Computed values

| crystal | symmetry | system | theory | remark | result | measured |
|---|---|---|---|---|---|---|
| InS (indium monosulfide) | R-3m, rhombohedral | - | r²SCAN+rVV10 | - | total magnetic moment per atom 0.00 μ_B/atom | - |
| KSr2Cu2I2 | P-6m2, hexagonal | - | DFT-r2SCAN | - | mean atomic volume 32.6 Å3/atom | - |
| K2LiPb6 | P-3m1, trigonal | - | DFT-PBEsol | - | Allen–Dynes logarithmic average frequency 5.7 meV; London penetration depth λL in the clean limit 70 nm; ξ_clean 848 nm; λ⟨ω²⟩ 37 meV² | - |
| PdICl | P21/c | - | an independent-particle absorption spectrum (r²SCAN+rVV10, shifted to HSE06's gap) | by direct transitions alone, 0.03 eV above the indirect gap | optical absorption edge taken at α = 1 μm⁻¹ 1.95 eV | - |
| CsZnP | P4/nmm, tetragonal | - | DD-r²SCANH with spin-orbit coupling | - | calculated VBM–CBM gap 0.93 eV | - |
| NiSb2 (nickel diantimonide) | Pa-3, cubic | - | r²SCAN, for the best-conducting or the mean polarisation | - | lowest plasmon energy (best-conducting or mean polarization) 17.06 eV | - |
| AsPSe3 | R3m, rhombohedral | - | r²SCAN+rVV10 | - | density ρ 5.17 g/cm3; energy relative to competing phases 99 meV per atom; cohesive energy (E_coh) 2.95 eV per atom | - |
| ScPd2Be3 | P6/mmm | - | anisotropic Eliashberg theory in PBEsol | - | critical temperature within the anisotropic Migdal–Eliashberg formalism 11.1 K | - |
| RaPoO3 | R3c, rhombohedral | - | r²SCAN+rVV10 | - | mean atomic volume 17.7 Å3/atom | - |
| ordered TeBr0.5Cl0.5 | C2/m, monoclinic | - | HSE06+D3 | - | calculated minimum direct band gap 1.56 eV; density ρ 5.05 g/cm3 | - |
| BaCu2Sb2 | I4/mmm, tetragonal | - | r²SCAN+rVV10 | - | flat-surface solar absorptance 51 %; −Re(ε)/Im(ε) at a wavelength of 532 nm 0.00; R(532 nm) 50 %; visible light transmittance of a film 10 nm thick 31 %; polarization-dependent reflectance difference (532 nm) 17 points | - |
| ilmenite-type NiMnO3 | R-3 | - | harmonic phonons (r²SCAN+U, with PBE+U's Born charges) | - | lowest optical phonon frequency at Γ from r2SCAN+U (negative if imaginary) 196 cm^-1; highest zone-centre mode frequency from r²SCAN+U, neglecting LO–TO splitting 677 cm^-1; lowest phonon frequency at cell-doubling wave vectors (r2SCAN+U, negative if imaginary) 131 cm^-1; largest imaginary phonon frequency (r2SCAN+U, reported as negative, 0 if none) 0 cm^-1; phonon ω_max (r2SCAN+U) 711 cm^-1; ⟨ωph⟩ (r2SCAN+U) 412 cm^-1 | - |
| BaZnGeF | P4/nmm, tetragonal | - | r²SCAN+rVV10 | - | minimum plasma energy over polarizations 0.29 eV; flat-surface solar absorptance 61 %; −Re(ε)/Im(ε) at a wavelength of 633 nm 0.00; R(633 nm) 28 % | - |
| CaIn2P2 | R-3m, rhombohedral | - | DFT-r2SCAN | - | electron DOS mass 0.58 m₀; effective electron mass mn* in the direction of lowest mass 0.20 m₀; electron effective mass in the heaviest direction 0.35 m₀; splitting between the lowest and next conduction bands at the conduction band minimum 0.51 eV; hole density-of-states effective mass 0.39 m₀; smallest principal effective mass of holes 0.09 m₀ | - |
| NiP4 | P2_1/c, monoclinic | - | DFT-r2SCAN | - | total magnetic moment per atom 0.00 μ_B/atom | - |
| Ba2SiAs4 | I-42d, tetragonal | - | GW (G₀W₀@r²SCAN) | - | calculated VBM–CBM gap 1.38 eV | - |
| wurtzite-derived beryllium silicon nitride | - | - | DFT-r2SCAN | - | formation energy per atom -1.40 eV per atom | - |
| HgAl2Te4 | P-42m, tetragonal | - | at 0 K, r²SCAN+rVV10 | - | maximum clamped Pockels coefficient r^S 10.18 pm/V; largest product of refractive index cubed and clamped Pockels coefficient 250.7 pm/V; maximum clamped electro-optic figure of merit n³r/ε (ε along the field) 18.39 pm/V | - |
| RbBO2 | R-3m | - | DFT-r2SCAN | - | density ρ 2.43 g/cm3; energy relative to competing phases 177 meV per atom; cohesive energy (E_coh) 5.42 eV per atom | - |
| chalcopyrite zinc silicon arsenide | - | - | r²SCAN+rVV10 | - | calculated VBM–CBM gap 1.36 eV | band gap = 1.74 eV (chalcopyrite, 300 K) |
| Mg3Ir2H3 | P3m1, trigonal | - | DFT-r2SCAN | - | calculated VBM–CBM gap 0.00 eV | - |
| ZrPtSb | F-43m | - | DFT-r2SCAN | - | total magnetic moment per atom 0.00 μ_B/atom | - |
| Cs2NiSb2 | Cmcm, orthorhombic | - | r²SCAN+rVV10 | - | mean atomic volume 36.5 Å3/atom | - |
| NaMg2Au | Fm-3m, cubic | - | DFT-r2SCAN | - | lowest intraband plasma frequency over all polarization directions 6.97 eV; maximum directional plasma frequency ωp,max 6.97 eV; rms group velocity of electrons at the Fermi energy 10.29 10⁵ m/s; ρλ product 10.8 10⁻¹⁶ Ω m²; resistivity–mean free path product along the most favorable axis 10.8 10⁻¹⁶ Ω m²; ρ0λ along the worst transport axis 10.8 10⁻¹⁶ Ω m² | - |
| Lu6WO12 | R-3 | - | r²SCAN, of the electrons alone, at long wavelengths | - | refractive index (RI) 2.096; optical anisotropy Δn 0.045 | - |
| Tl5S2I | I4/mcm | - | r²SCAN+rVV10 | - | density ρ 8.25 g/cm3; cohesive energy (E_coh) 2.90 eV per atom | - |
| CsZrI3 | P6_3/mmc, hexagonal | - | r²SCAN+rVV10 | - | largest site-resolved magnetic moment 0.62 μ_B; net magnetization 0.00 T; absolute spin polarisation at the Fermi level 0.0 %; FM stabilisation energy against the most favourable competing order -9 meV per magnetic atom | - |
| BS | Pnnm | - | r²SCAN+rVV10, averaged at 300 K | - | avg. mh* 0.60 m₀ | BS (R-3m): hole mass = 0.93 m_e (in the basal plane, 295 K, micro-ARPES) |
| BaAg2TiS4 | I-42m, tetragonal | - | r²SCAN+rVV10 | - | density ρ 4.64 g/cm3; energy relative to competing phases 26 meV per atom; cohesive energy (E_coh) 4.47 eV per atom | - |
| Ca2MgP2 | Pnma, orthorhombic | - | r²SCAN+rVV10 | - | mean atomic volume 23.4 Å3/atom | - |
| TlYTe2 | R-3m | temperature: 600, bands: hse06, doping: 20 | Boltzmann transport with scattering in proportion to the density of states (r²SCAN's bands fitted to HSE06's, with spin-orbit coupling) | - | n-type Seebeck coefficient S (n = 10²⁰ cm⁻³, T = 600 K, scattering rate ∝ DOS) -261 uV/K; Seebeck coefficient at 600 K and a hole concentration of 10²⁰ cm⁻³ (scattering rate proportional to the DOS) 22 uV/K | - |
| Cs2CaH4 | I4/mmm | - | DFT-r2SCAN | - | ε_elec from r2SCAN 3.07 | - |